tetragonal Pd₂LaSbP (P4/nmm); r2SCAN meta-GGA; volume: 20.5 Å³ per atom
tetragonal ordered Hf₀.₅Zr₀.₅Ga (I4₁md), (110) surface, film 8.1 angstroms in thickness; HSE06 hybrid DFT (remark: doubtful: it includes the strain energy of another functional's geometry); surface energy: 1.82 J/m²
tetragonal Fe₂MnTi₃ (P4/mmm); r2SCAN meta-GGA; density of states within about 0.4 eV of the Fermi level: 0.455 states/eV per atom; spin polarisation near the Fermi level: -47.19 %; largest spin moment on one atom: 1.010 μB
trigonal NiCo₄Fe (P3m1), (112̄0) surface, film 6.1 angstroms in thickness; DFT (PBEsol); theoretical band gap: 0.00 eV
hexagonal Ga₂Pd₃Ba (P6/mmm); vdW-DF3-opt2; density of states within about 0.4 eV of the Fermi level: 0.342 states/eV per atom
monoclinic ordered Cd₀.₃₇₅Hg₀.₁₂₅Mg₀.₅S₀.₂₅Se₀.₇₅ (Cm); DFT (PBEsol); hole mass (harmonic mean over directions): 0.304 m_e; energy of mixing from Cd2Mg2SSe3 and Hg2Mg2SSe3 in the P3m1 structure: -2.441 meV/atom
tetragonal Ra₂GeO₄ (I4/mmm); DFT (PBEsol); formation energy: -2.31 eV per atom
rhombohedral Ni₄SrO₈ (R3̄m), S_{Ni} (site 1 of 2), on 1 of 8 sublattice sites; r2SCAN meta-GGA; density of states within about 0.4 eV of the Fermi level: 0.288 states/eV per atom; spin polarisation near the Fermi level: 32.49 %; net spin moment of the cell: 5.762 μB; largest spin moment on one atom: 1.698 μB
orthorhombic ordered Hg₀.₂₅Zn₀.₇₅S (Pmn2₁); DD-r2SCANH; theoretical widest gap near the Fermi level: 2.807 eV; theoretical gap between filled and empty levels: 2.807 eV
tetragonal AgLa₂Sr (P4mm), (110) surface, film 8.0 angstroms in thickness; DFT (PBEsol); surface energy: 0.67 J/m²
cubic ordered Mg₀.₇₅Zn₀.₂₅Se (P4̄3m), Sb_{Se}, on 1 of 16 sublattice sites; r2SCAN meta-GGA; substitution energy: 3.52 eV
rhombohedral ordered Cd₀.₆Hg₀.₄Se₀.₂Te₀.₈ (R3m), (112̄0) surface, film 4.5 angstroms in thickness; PBEsol+D3(BJ); electron affinity: 3.46 eV
orthorhombic Sn₄AgRu (Fmmm), Ruᵢ[0], 24-atom host supercell; r2SCAN meta-GGA; density of states within about 0.4 eV of the Fermi level: 0.329 states/eV per atom
triclinic ordered Y₃GeSe₁.₅S₀.₅ (P1̄), V_{Y}[0] (next to 3 Ge and 3 Se), relative to the pure elements, supercell of 36 atoms; r2SCAN meta-GGA (remark: doubtful); formation energy: 3.76 eV
monoclinic Mn₂Ca₂P₂N (C2/m), (010) surface, film 7.4 angstroms in thickness; r2SCAN meta-GGA (remark: doubtful); density of states within about 0.2 eV of the Fermi level: 0.332 states/eV per atom; spin polarisation near the Fermi level: -38.45 %; largest spin moment on one atom: 3.045 μB
Ga2Al3N5 (R3m), Zn substituting for Al (site 1 of 3), 1 in 21; HSE06 hybrid DFT; theoretical widest gap near the Fermi level: 3.985 eV; theoretical gap between filled and empty levels: 0.000 eV; vs expt.: Ga2Al3N5 (alloy, P63mc): band gap = 5.0 eV (film, 10 K, band-edge photoluminescence peak)
Y2SiSe (R-3m), (11-20) surface, 8.1 Å film; r2SCAN+rVV10; density of states within about 0.2 eV of the Fermi level: 0.324 states/eV per atom
orthorhombic Zr₂Hf₆Ti (Amm2); r2SCAN+rVV10; density of states within about 0.4 eV of the Fermi level: 0.880 states/eV per atom; energy of mixing from TiZr8 and TiHf8 in the P6/mmm structure: -11.08 meV/atom
TiMo2S3Se3 (Cm), sheet, 1 layer; rVV10 (remark: doubtful); electron affinity: 5.73 eV
hexagonal Ga₂Cu₃Mg (P6₃/mmc), Cd_{Mg}, on 1 of 6 sublattice sites; DFT (PBEsol); density of states within about 0.4 eV of the Fermi level: 0.291 states/eV per atom
cubic SnZnCoRh (F4̄3m); HSE06 hybrid DFT (remark: doubtful); formation energy: -0.42 eV per atom
Ba2TmNbO6 (Fm-3m); HISS (remark: doubtful: the cells may be in different spin or electronic states, so their differences needn't come from the stated change); density of states within about 0.4 eV of the Fermi level: 0.420 states/eV per atom
GeSe2 (I-42d), Sn substituting for Se, 1 in 32; HSE06 hybrid DFT; theoretical widest gap near the Fermi level: 1.878 eV; theoretical gap between filled and empty levels: 1.878 eV; vs expt.: undoped GeSe2 (amorphous): optical gap = 2.2 eV (optical absorption)
hexagonal Nb (P6₃/mmc), Ta_{Nb} (16-fold site), on 1 of 36 sublattice sites; MS1 (remark: doubtful: it includes the strain energy of another functional's geometry); substitution energy: 0.12 eV
monoclinic K₂H₂MnOF₅ (P2₁/m), V_{F}[0] (next to 1 H and 1 Mn), 44-atom host supercell; revPBE0 (remark: not the ground state; doubtful: the result may owe much to the strain of another method's geometry); theoretical widest gap near the Fermi level: 1.386 eV; theoretical gap between filled and empty levels: 1.227 eV
PtPdSi (P4/nmm), neutral Pd vacancy, 24-atom cell; optB88-vdW; density of states within about 0.4 eV of the Fermi level: 0.225 states/eV per atom
monoclinic ordered Rb₀.₅K₀.₅BiO₂ (C2), (100) surface, film 16.3 angstroms in thickness; HSE06 hybrid DFT; ionization energy: 5.65 eV
monoclinic Li₅Lu (C2/m); DFT (PBEsol); theoretical band gap: 0.00 eV
tetragonal RuWTi₂ (P4/mmm), Pd_{Ru}, 25% Pd substitution; r2SCAN meta-GGA; density of states within about 0.4 eV of the Fermi level: 0.763 states/eV per atom
monoclinic ordered Al₀.₅In₀.₂₅Ga₀.₂₅Te₀.₂₅Se₀.₂₅S₀.₅ (Pm); HSE06 hybrid DFT (remark: doubtful: it includes the strain energy of another functional's geometry); formation energy: -0.64 eV per atom
monoclinic ordered Cd₀.₂₅Hg₀.₂₅Mg₀.₅S₀.₂₅Se₀.₇₅ (Cm); rSCAN (remark: doubtful: it includes the strain energy of another functional's geometry); energy of mixing from Cd2Mg2SSe3 and Hg2Mg2SSe3 in the P3m1 structure: 1.232 meV/atom
AlCu (P21/m), (010) surface, 10.0 Å film; vdW-DF-C09; work function: 4.58 eV